Calculated properties

Within r²SCAN+D4, InSb2O4Br (P4/mmm) is found to have a volume of 16 Å³/atom.
ordered NbSe0.75S1.25 (Cm) was studied in BEEF-vdW, where its volume equals 22 Å³/atom.
Within DFT-PBEsol, Al2Co2Ta (Fmmm) is found to have a volume of 13 Å³/atom.
Within r²SCAN+SOC, AuC2PTa4 (P-6m2) is found to have a volume of 14 Å³/atom.
Experiment gives Cl3Ti (R-3) at ambient pressure a volume of 24.04 Å³/atom (diffraction). Within DFT (LDA), Cl3Ti (R-3) (at 3 GPa) is found to have a volume of 19 Å³/atom.
AsBiTl2 (I-42d) was studied in DFT-PBEsol, where its volume equals 35 Å³/atom.
GaRu3Ti2 (P4/mmm) was studied in DFT-PBEsol, where its volume equals 14 Å³/atom.
Within r²SCAN0, ordered Al0.5In0.5Se (Cm) is found to have a volume of 23 Å³/atom.
Ga3AlP3As (R3m) was studied in HISS+SOC, where its volume equals 21 Å³/atom.
Within DFT-PBEsol, PdPt7Zr (Fmm2) is found to have a volume of 15 Å³/atom.
As measured, GaSe (P63/mmc) has a volume of 24.13 Å³/atom (diffraction). γ′-GaSe (R-3m) was studied in PET-OMAD-S+D3(BJ) (machine-learned potential), where its volume equals 23 Å³/atom.
Within DFT-PBEsol, Sr2SnPbSi (Pm) is found to have a volume of 30 Å³/atom.